Calculated properties

Formula	Symmetry	System	measured	Method	Remark	Result
(100) TaP2 surface	#12	7.7 Å slab	-	PBE	-	workfunction 3.83 eV
ordered Al0.25In0.75Sb	#215	-	-	PBEsol	-	mass density 5.371 g cm⁻³; average nearest-neighbor distance ⟨dNN⟩ 2.738 Å; a 6.426 Å; mean interatomic distance between antimony and its 4 nearest neighbouring atoms 2.784 Å
(11-20) 9R-ZnS surface	-	7.7 Å slab	-	r²SCAN	doubtful: it includes the strain energy of another functional's geometry	surface energy σ 0.50 J m-2
rock-salt YN	Fm-3m	-	band gap 1.5 eV	HSE06@PBE	-	calculated VBM–CBM gap 1.25 eV
(100) Co3PdGe4 surface	#12	5.8 Å slab	-	MACE-MPA-0 (machine-learned potential)	-	surface energy σ 1.79 J m-2
MgO	-	-	band gap 7.8 eV	PBE	-	calculated VBM–CBM gap 4.78 eV
HfZr2C3	Immm	-	-	SevenNet-0 (machine-learned potential)	-	mixing enthalpy with respect to Fm-3m ZrC and Fm-3m HfC -0.734 meV per atom
Al	Fm-3m	(110) surface, 8.5 Å film	-	PBEsol	-	average nearest-neighbor distance ⟨dNN⟩ 2.796 Å; height difference between the highest and lowest nuclei in the film 6.988 Å; shortest interatomic distance 2.790 Å
ordered Mg0.25Cd0.75O	#221	-	-	PBEsol	-	modulus of rigidity (Hill average) 58.22 GPa; Young's modulus E in the Hill approximation 154.4 GPa; Poisson's ratio (Hill) 0.326; longitudinal sound speed in the polycrystalline material 5.626 km/s; transverse sound velocity vt of the polycrystalline aggregate 2.856 km/s; θD from elastic constants 412.0 K
Zr3Se2S4	#2	2D form, 1 ML	-	r2SCAN+D3(BJ)	-	average nearest-neighbor distance ⟨dNN⟩ 2.592 Å; height difference Δz between the highest and lowest atoms 3.220 Å; a 6.436 Å; b 11.14 Å
zinc-blende GaAs	F-43m	(110) surface, 4.0 Å film	ionisation energy 5.5 eV (zinc blende, single crystal, (110) face, cleaved in UHV)	revTPSS	-	IP 5.24 eV
rock-salt LuSe	Fm-3m	-	-	PBE	-	electronic density of states near the Fermi level (within about 0.2 eV) 0.453 states/eV per atom; average vF 8.950 10⁵ m/s
ordered Hg0.25Mg0.625Zn0.125S0.5Se0.5	#1	-	-	PBE	-	mean interatomic distance between magnesium and its 4 nearest neighbouring atoms 2.534 Å
WHf3Se8	#25	P atom occupying a Se lattice site (site 4 of 4), 1 out of 16	-	r2SCAN+rVV10	-	electronic density of states near the Fermi level (within about 0.4 eV) 0.363 states/eV per atom
WMo2S2Se4	Cm	sheet, 2 layers	-	optB88-vdW	doubtful	conduction band minimum below the vacuum level 4.06 eV
Ir4ZnAlB4	#12	-	-	r²SCAN	-	electronic density of states near the Fermi level (within about 0.4 eV) 0.212 states/eV per atom
ordered ZnTe0.25Se0.75	#215	-	-	Stillinger-Weber (force field)	-	bulk modulus K 72 GPa
Ti3Se2O4	#5	neutral native O interstitial, supercell of 27 atoms	-	PBE	-	greatest distance moved by any host atom 4.239 Å
(010) ordered W0.5Mo0.5Si2 surface	#65	7.8 Å slab	-	RPBE	-	electronic density of states near the Fermi level (within about 0.2 eV) 0.454 states/eV per atom
(010) CsBaI3 surface	#62	5.2 Å slab	-	r²SCAN	-	calculated smallest direct gap 4.719 eV
Cd2ZnS2Se	I-4m2	(100) surface, 6.1 Å film	-	PBEsol	-	average nearest-neighbor distance ⟨dNN⟩ 2.415 Å; height difference between the highest and lowest nuclei in the film 4.639 Å; shortest interatomic distance 2.293 Å
(110) Si2CGe surface	#31	9.2 Å slab	-	revPBE	-	workfunction 4.14 eV
Nb2AlC MAX phase	P63/mmc	Si substituting for Al, 1 in 8	-	PBEsol	-	a 3.093 Å; lattice parameter c 13.71 Å; avg. dopant–NN distance (12 neighbors) 2.945 Å; volume change per atom -0.644 %
hexagonal LiO	-	neutral Li vacancy (site 2 of 2), supercell of 32 atoms	-	r²SCAN	-	average nearest-neighbor outward relaxation at the defect site 0.012 Å; greatest distance moved by any host atom 0.092 Å
WSSe	#164	2D form, 2 ML	-	rSCAN	-	conduction band minimum below the vacuum level 3.53 eV
Li2PdO2	#71	-	volume 10.41 Å³/atom (diffraction)	PBE	-	average volume per atom 10.6 Å3/atom
zinc-blende SiGe	F-43m	-	-	PBE	-	average volume per atom 21.9 Å3/atom
BaPbF6	#166	neutral native Pb interstitial, in-plane strain: +1.6% biaxial, plane: (0001), cell size: 24 atoms, μi = μi(pure element)	-	SevenNet-l3i5+D3(BJ) (machine-learned potential)	-	formation enthalpy -2.12 eV
GeSe	-	sheet, under +0.75% of biaxial strain in its plane	-	LDA	-	calculated width of the largest electronic gap close to EF 0.508 eV; calculated energy separation between the highest filled and lowest empty states 0.508 eV
ordered SrCa2Sn0.5Ge0.5O	#65	-	-	r²SCAN	doubtful: it includes the strain energy of another functional's geometry	enthalpy of formation -1.71 eV per atom
L10 NiZn	P4/mmm	-	volume 12.19 Å³/atom (diffraction)	LDA	-	average volume per atom 11.1 Å3/atom
1T-NiTe2	P-3m1	(10-11) surface, 11.1 Å film	-	LDA	doubtful: it includes the strain energy of another functional's geometry	surface energy σ 0.56 J m-2